Crystal, Symmetry, Case, Functional, Average volume per atom [Å³ per atom], experimental value
HfTiSe2Te2, "P3m1, trigonal", -, r²SCAN+D3(BJ), 26, -
BiSe2, "C2/m, monoclinic", -0.75% isotropic strain within the (001) plane, rev-vdW-DF2, 27, -
C6H6S6, "P21/c, monoclinic", [010] axis strained uniaxially by +0.8%, r²SCAN+D4, 13, "unstrained C6H6S6 (P21/c): volume = 13.81 Å³/atom (293 K, diffraction)"
Sc2Si3, "Immm, orthorhombic", -, DFT-PBEsol, 17, -
Hg4SSe2Te, I-42m, -, Stillinger-Weber (force field), 29, -
MoPt3Cu2, "P4/mmm, tetragonal", +0.5% isotropic strain within the (001) plane, DFT-r2SCAN, 14, -
Mg2PtAl, "P63/mmc, hexagonal", -, DFT-r2SCAN, 18, -
Sn5C4O, "Immm, orthorhombic", +3% isotropic strain within the (001) plane, DFT-r2SCAN, 14, -